Simulation summary

## wurtzite zinc sulphide (P6<sub>3</sub>mc, no. 186)
revPBE results
lattice constant a: 3.881 Å
lattice constant c: 6.358 Å
experimental value: a = 3.811, c = 6.234 Å (wurtzite, artificial material, X-ray diffraction)

## L21 GaMnNi<sub>2</sub>
OFR2 results
energy of formation: -0.30 eV/atom
experimental value: formation enthalpy -119 kJ/mol, or -0.309 eV per atom (give or take 0.04, by high-temperature direct reaction calorimetry)

## Bi2Fe4O9 (Pbam)
vdW-DF3-opt2 results
lattice constant a: 7.903 Å
lattice constant b: 8.478 Å
lattice constant c: 6.033 Å
experimental value: a = 7.905, b = 8.428, c = 6.005 Å (diffraction, on the paper's own axes)

## Mn<sub>4</sub>Nb<sub>2</sub>O<sub>9</sub> (P-3c1, no. 165)
r²SCAN+U results
energy of formation: -2.53 eV/atom

## mercury chromium sulfide (HgCr<sub>2</sub>S<sub>4</sub>) (Fd-3m, no. 227), based on the r2SCAN crystal structure
G0W0@r²SCAN+U results
calculated least direct gap: 1.43 eV
experimental value: optical gap 1.4 eV (spinel, 298 K)

## rhombohedral titanium(III) fluoride
r²SCAN0 results
calculated least direct gap: 4.00 eV

## chalcopyrite LiGaTe2 (I-42d)
B3LYP results
lattice constant a: 6.440 Å
lattice constant c: 12.118 Å
experimental value: a = 6.338, c = 11.701 Å (chalcopyrite, 300 K, powder XRD)

## defect chalcopyrite cadmium indium telluride
revPBE results
volume: 39.1 Å³/atom
experimental value: volume 34.10 Å³/atom (diffraction)

## K3Ta2AsS11 (Cc), on the r2SCAN structure
LC-ωPBE results
calculated band gap: 7.69 eV
experimental value: optical gap 2.21 eV (powder, electronic absorption spectroscopy)

## B20 cobalt monosilicide (P2<sub>1</sub>3, no. 198)
rVV10 results
net moment: 0.00 μB/atom

## perovskite sodium manganese trifluoride
r²SCAN+D3 results
spin moment of Mn: 4.21 μB

## rock-salt CaSe (Fm-3m)
BLYP results
remark: without LO-TO splitting
top optical phonon: 154 cm-1
experimental value: highest zone-centre phonon 168 cm⁻¹ (single crystal, infrared reflection)

## vacancy-ordered double perovskite rubidium hexabromotellurate
vdW-DF2 results
lattice constant a: 11.070 Å
experimental value: a = 10.713 Å (X-ray diffraction)

## Ruddlesden-Popper Sr2TiO4 (I4/mmm), on the r2SCAN structure
HSE results
calculated band gap: 3.51 eV
experimental value: band gap 3.25 eV (powder, photoelectrochemical photocurrent spectrum)

## orthorhombic tin monoselenide (Pnma, no. 62)
DFT-LDA results
energy of formation: -0.43 eV/atom
experimental value: formation enthalpy -0.472 eV/atom

## gamma-nickel(II) orthosilicate
PBE+U results
bulk modulus: 195 GPa
experimental value: bulk modulus 213.6 GPa (spinel, 296 K, isothermal, Birch-Murnaghan fit with K' assumed 4, high-pressure X-ray diffraction)

## wurtzite zinc(II) oxide
B3LYP results
calculated least direct gap: 2.78 eV
experimental value: band gap 3.2 eV (wurtzite)

## cubic boron phosphide
HSE results
bulk modulus: 174 GPa
experimental value: bulk modulus 174 GPa (zinc blende, powder, 300 K, XRD in diamond anvil cell)

## zircon-type ZrSiO<sub>4</sub>
optB88-vdW results
lattice constant a: 6.648 Å
lattice constant c: 6.031 Å
experimental value: a = 6.604, c = 5.978 Å (powder XRD)

## MgS (F-43m)
HSE results
lattice constant a: 5.665 Å
experimental value: a = 5.62 Å (zincblende)

## CsCl-type AuSc
BEEF-vdW results
lattice constant a: 3.425 Å
experimental value: a = 3.37 Å (CsCl type, 298 K)

## C15 ZrV2 (Fd-3m)
revPBE results
lattice constant a: 7.395 Å
experimental value: a = 7.439 Å (C15)

## ZrGeO4 (I41/a)
PBE0 results
energy of formation: -2.68 eV/atom

## BGO (Bi<sub>4</sub>Ge<sub>3</sub>O<sub>12</sub>) (I-43d, no. 220)
RPBE results
static permittivity: 15.8
experimental value: static permittivity 16 (eulytine, single crystal)